Y2C3 (I-43d): calculated and measured properties

### Band gap
| source | value | notes |
|---|---|---|
| mBEEF | 0.00 eV | calculated |
| RPBE+SOC | 0.00 eV | calculated |
| PBE | 0.00 eV | calculated |
| PBEsol | 0.00 eV | calculated |
| AM05 | 0.00 eV | calculated |
| r²SCAN | 0.00 eV | calculated |
| HSE06 | 0.00 eV | calculated |
| vdW-DF3-opt1 | 0.00 eV | calculated |
| LAK | 0.00 eV | calculated |
| LDA | 0.00 eV | calculated |
| r2SCAN+rVV10 | 0.00 eV | calculated |
| TM | 0.00 eV | calculated |
| rev-vdW-DF2 | 0.00 eV | calculated |
| PBEsol+SOC | 0.00 eV | calculated |
| expt. | 0 eV | a metal, no gap |

### Lattice constant a
| source | value | notes |
|---|---|---|
| r²SCAN | 8.243 Å | calculated |
| PBEsol | 8.147 Å | calculated |
| expt. | 8.233 Å | Pu2C3 type, prepared at 70 kbar, 1300 C, X-ray diffraction |
| expt. | 8.226 Å | Pu2C3 type |
| expt. | 8.198 Å | Pu2C3 type, polycrystal, 298 K, powder X-ray diffraction |
| expt. | 8.234 Å | - |

### Density
| source | value | notes |
|---|---|---|
| r²SCAN | 5.07 g/cm³ | calculated |
| PBE | 5.07 g/cm³ | calculated |
| PBEsol | 5.254 g/cm³ | calculated |
| r2SCAN+rVV10 | 5.11 g/cm³ | calculated |
| expt. | 5.09 g/cm³ | Pu2C3 type, X-ray density; prepared at 70 kbar, 1300 C, X-ray diffraction |